DFT results

CoCu2In2 [P3m1], at 4 GPa by r2SCAN -> mean density of states in a window of roughly ±0.2 eV centred on E_F 0.401 states/eV per atom
InB4As2P3 [R3m] by PBEsol -> mean density of states in a window of roughly ±0.2 eV centred on E_F 0.182 states/eV per atom
Ir2Si3 [P-3m1], on the lattice of Co2Si3 by OFR2 -> mean density of states in a window of roughly ±0.2 eV centred on E_F 0.177 states/eV per atom
LaSi [Pnma], on the lattice of ZrSi by PBEsol -> mean density of states in a window of roughly ±0.2 eV centred on E_F 0.687 states/eV per atom
Hf2Mo [Cmcm], +1% uniaxial strain along [010] by HSE12 -> mean density of states in a window of roughly ±0.2 eV centred on E_F 0.690 states/eV per atom, ΔE vs. the undeformed cell 1.055 meV/atom, longitudinal stress in uniaxial tension (+) or compression (−) 1.768 GPa
YTiWIr2 [I-4m2] by HSE12 -> mean density of states in a window of roughly ±0.2 eV centred on E_F 0.518 states/eV per atom
Ta4RhCu [Cmmm] by WC -> mean density of states in a window of roughly ±0.2 eV centred on E_F 1.006 states/eV per atom
β-MoB, +1.6% biaxial strain in the (001) plane, other dimensions held by r2SCAN -> mean density of states in a window of roughly ±0.2 eV centred on E_F 0.461 states/eV per atom, Fermi velocity averaged over the Fermi surface 5.768 10⁵ m/s, average in-plane stress (σ_xx + σ_yy)/2 (tensile > 0) 11.16 GPa
BaAuSn3 [I4mm] by r²SCAN+rVV10 -> mean density of states in a window of roughly ±0.2 eV centred on E_F 0.231 states/eV per atom
Ta4V2C3 [P3m1], on the lattice of Ta4Nb2C3 by r²SCAN-L -> mean density of states in a window of roughly ±0.2 eV centred on E_F 0.383 states/eV per atom
Ti2GaN [R-3m] by TM -> mean density of states in a window of roughly ±0.2 eV centred on E_F 0.403 states/eV per atom, Fermi velocity averaged over the Fermi surface 3.533 10⁵ m/s
Nb3Au2 [I4/mmm], +2.4% biaxial strain in the (001) plane by mBEEF -> mean density of states in a window of roughly ±0.2 eV centred on E_F 0.626 states/eV per atom, ΔE vs. the undeformed cell 17.08 meV/atom, average in-plane stress (σ_xx + σ_yy)/2 (tensile > 0) 6.688 GPa
MgZrZn [P4/nmm], +1.2% biaxial strain in the (001) plane by SCAN -> mean density of states in a window of roughly ±0.2 eV centred on E_F 0.590 states/eV per atom
CaRu2Sb2 [I4/mmm], on the lattice of LaRu2Sb2 by revTPSS -> mean density of states in a window of roughly ±0.2 eV centred on E_F 0.364 states/eV per atom
Hf3C2N [I4/mmm] by HSE06 -> mean density of states in a window of roughly ±0.2 eV centred on E_F 0.147 states/eV per atom
Pd [Fm-3m], +1.2% uniaxial strain along [110] by AM05 -> mean density of states in a window of roughly ±0.2 eV centred on E_F 2.197 states/eV per atom, Fermi velocity averaged over the Fermi surface 2.972 10⁵ m/s, Drude plasma energy ħω_p averaged over directions 7.487 eV, (ρλ)_avg over directions 4.037 10⁻¹⁶ Ω m², ΔE vs. the undeformed cell 0.941 meV/atom, longitudinal stress in uniaxial tension (+) or compression (−) 1.620 GPa [experiment: unstrained Pd (Fm-3m): plasma energy 5.5 eV]
SrPtGe2Si [I4mm] by r2SCAN -> mean density of states in a window of roughly ±0.2 eV centred on E_F 0.324 states/eV per atom, Drude plasma energy ħω_p averaged over directions 5.088 eV, Drude ħω_p (ab-plane component) 5.343 eV, ω_p ∥ c 4.535 eV, (ρλ)_avg over directions 15.95 10⁻¹⁶ Ω m², basal-plane ρλ 15.04 10⁻¹⁶ Ω m²
B4N2AsP [Pm], at 1.5 GPa by PBEsol -> mean density of states in a window of roughly ±0.2 eV centred on E_F 0.038 states/eV per atom
Ti2HfZn [I4/mmm], on the lattice of Ti2NbZn by rev-vdW-DF2 -> mean density of states in a window of roughly ±0.2 eV centred on E_F 0.800 states/eV per atom, Fermi velocity averaged over the Fermi surface 2.370 10⁵ m/s
NbS2 [R-3m] by r²SCAN+D3(BJ) -> mean density of states in a window of roughly ±0.2 eV centred on E_F 0.612 states/eV per atom, Fermi velocity averaged over the Fermi surface 4.415 10⁵ m/s
Hf2ZrN2 [R-3m] by HSE06 -> mean density of states in a window of roughly ±0.2 eV centred on E_F 0.223 states/eV per atom
HfSSe [C2/m], on the lattice of PtSSe by rVV10 -> mean density of states in a window of roughly ±0.2 eV centred on E_F 0.058 states/eV per atom
YZn2Ge [P4/mmm] by SCAN+rVV10 -> mean density of states in a window of roughly ±0.2 eV centred on E_F 0.264 states/eV per atom, Fermi velocity averaged over the Fermi surface 9.703 10⁵ m/s
Ba3PtN [Pm-3m] by PBEsol -> mean density of states in a window of roughly ±0.2 eV centred on E_F 0.592 states/eV per atom, Voigt–Reuss–Hill shear modulus 16.89 GPa, polycrystalline Young's modulus (Hill) 44.50 GPa, elastic modulus C11 76.78 GPa, elastic modulus C12 22.47 GPa, elastic modulus C44 12.17 GPa
BaMnGe [P4/nmm], at 4 GPa by PBEsol -> mean density of states in a window of roughly ±0.2 eV centred on E_F 0.845 states/eV per atom, spin polarization near the Fermi level -28.82 %, maximum site-projected spin moment 2.291 Bohr magnetons [experiment: BaMnGe (P4/nmm) at ambient pressure: ordered moment 3.7 μB (for Mn, by neutron diffraction)]
LaCo2B2 [I4/mmm], at 6 GPa by HSE06 -> mean density of states in a window of roughly ±0.2 eV centred on E_F 0.270 states/eV per atom
NbAlCo4 [F-43m] by LDA (VWN) -> mean density of states in a window of roughly ±0.2 eV centred on E_F 1.221 states/eV per atom
ZnAg6Al [P-6m2] by MS0 -> mean density of states in a window of roughly ±0.2 eV centred on E_F 0.307 states/eV per atom
LuCuSn [P63mc] by HSE06 -> mean density of states in a window of roughly ±0.2 eV centred on E_F 0.109 states/eV per atom
HfV2SiC4 [P3m1] by HSE12 -> mean density of states in a window of roughly ±0.2 eV centred on E_F 0.207 states/eV per atom
V2B3 [Cmcm], +2% biaxial strain in the (001) plane by r²SCAN+D3(BJ) -> mean density of states in a window of roughly ±0.2 eV centred on E_F 0.389 states/eV per atom, ΔE vs. the undeformed cell 13.89 meV/atom, average in-plane stress (σ_xx + σ_yy)/2 (tensile > 0) 13.12 GPa
V2MoTe6 [C2/m], -1.5% uniaxial strain along [010] by LDA (remark: doubtful) -> mean density of states in a window of roughly ±0.2 eV centred on E_F 0.480 states/eV per atom